Computed values

mBJ run on CaMgSn2O6 in Pmn21, fixed CaMgTi2O6 cell (remark: doubtful) finished: hole mass (harmonic mean over directions) = 2.622 m_e
SCAN+rVV10 run on ordered Hf0.5Ti0.5Fe2 in P-3m1 (remark: doubtful: it includes the strain energy of another functional's geometry) finished: formation energy = -0.3 eV per atom
DFT (PBEsol) run on CaZn2As2 in P4/nmm finished: reflectance at 589 nm = 49.28 %, refractive index at 589 nm = 3.314, extinction coefficient at 589 nm = 2.744, extinction coefficient at 193 nm = 2.025
DFT (r2SCAN) run on TaW2Ti4Mo2 in C2/m finished: calculated band gap = 0.0 eV
rSCAN run on Rb2NbCl6 in Fm-3m, fixed Rb2NbBr6 cell finished: calculated band gap = 0.0 eV
rMS-RPBEl run on Cd3Al2P4 in C2/c finished: hole mass (harmonic mean over directions) = 0.286 m_e
HSE12 run on RbK2Ag3C6 in C2/m finished: calculated band gap = 3.8 eV
SG4 run on LiCaLuF6 in P3 (remark: doubtful: the differences between the cells may be largely numerical noise or rounding) finished: mean electron effective mass = 0.55 electron masses
TASK run on ordered Cd0.6Zn0.4Se in I-4m2 finished: calculated smallest direct gap = 2.235 eV [experimental value: Cd0.6Zn0.4Se (alloy, hexagonal wurtzite, P63mc): band gap = 2.2 eV (film, 300 K, optical transmission)]
TPSS run on LSAO in I4mm finished: volume = 13 Å³ per atom
vdW-DF3-opt1 run on Pd2S3 in R-3m finished: volume = 16 Å³ per atom
M11-L run on SrRhO6Cl in P312 finished: calculated band gap = 2.1 eV
DFT (r2SCAN) run on InAl2NSb2 in Cm finished: mean distance from the Al site to its first shell of neighbours = 1.818 Å
rev-vdW-DF2 run on W3S2Se2Te2 in P3m1, (0001)-plane biaxial strain: -3% finished: volume = 21 Å³ per atom
hybrid DFT (HSE06) run on Ga5Al2Sb7 in I-4m2 finished: volume = 29 Å³ per atom
r2SCAN-L run on carbon dioxide in Pa-3, P = 8 GPa finished: mean electron effective mass = 1.21 electron masses